Within DFT-PBEsol, CsCl-type iron monosilicide (external pressure of 9 GPa) is found to have an elastic constant C44 of 132.5 GPa, a Poisson's ratio (Hill average) of 0.292, a longitudinal speed of sound in a polycrystal of 8.377 km/s, a transverse speed of sound in a polycrystal of 4.538 km/s and an elastic Debye temperature of 702.6 K. In experiments on FeSi (phase not stated) at ambient pressure, the Debye temperature is 680 K (from elastic constants, calculated from measured elastic constants).

La2FeAlO6 in I4/m (-1.5% biaxial strain in the (001) plane) was studied in DFT-PBEsol (remark: not the ground state; without LO-TO splitting), where its highest zone-center phonon frequency equals 733 cm-1.

AlN in P42/mnm was studied in DFT-r2SCAN, where its lowest optical phonon at the zone centre (negative if imaginary) equals 129.8 cm⁻¹, its mean lattice thermal conductivity at 300 K equals 247.5 W/(m K), its lattice thermal conductivity across the c axis at 300 K equals 212.9 W/(m K), its lattice thermal conductivity along the c axis at 300 K equals 316.7 W/(m K) and its mean lattice thermal conductivity at 300 K with a single isotope of each element equals 247.8 W/(m K). In experiments on AlN (P63mc), the thermal conductivity is 170 W/(m K) (manufacturer's data), the thermal conductivity is 170 W/(m K) (packaging ceramic) and the thermal conductivity is 285 W/(m K) (300 K).

MgTlO₆Cl in P312 was studied in DFT-HSE06 (remark: doubtful), where its calculated band gap equals 1.04 eV.

Within HLE17, KSbTe₂ in R3̄m is found to have a calculated band gap of 1.10 eV.

Within r2SCAN-L, PtNiAgAl₃ in P4mm is found to have a formation energy of -0.50 eV/atom.

BaZrAs2 in P63/mmc was studied in optB88-vdW, where its volume equals 27.4 Å³/atom.

Within PET-MAD-S 1.6 (machine-learned potential), Ga₂AlB₃N₂Sb₄ in Cm is found to have a volume of 17.9 Å³/atom.

Within PET-OMat-S (machine-learned potential), Ni₂In in Fd3̄m (remark: without LO-TO splitting) is found to have a highest zone-center phonon frequency of 318 cm-1.

Within DFT-HSE06, SrFe₂Sb₂ in P3̄m1 (remark: doubtful: it relaxed to a cell whose proportions differ from the given one's by over 8%) is found to have an elastic constant C44 of -38.35 GPa and a largest spin moment on one atom of 3.460 μB.

Cd3PFI2 in Pm was studied in optB88-vdW, where its mean electron effective mass equals 0.19 m_e.

Within MS-B86bl, CaZr2SO8 in Cmmm is found to have a mean electron effective mass of 0.87 m_e.

Within DFT-HSE06, MgCdZr2Zn2 in Imma is found to have a density of states within about 0.4 eV of the Fermi level of 0.438 states/eV per atom and an energy of mixing from MgZrZn and CdZrZn in the P4/nmm structure of -21.17 meV/atom.

Within BLYP, Tl₂CdPbBr₆ in R3 is found to have a volume of 39.6 Å³/atom.

monoclinic copper germanium sulfide was studied in DFT-HSE06, where its calculated band gap equals 1.35 eV. In the lab, it shows a band gap of 1.59 eV (exciton photoluminescence).

Within DFT-PBEsol, MgSc₂In in Pmmm (remark: without LO-TO splitting) is found to have a highest zone-center phonon frequency of 253 cm-1.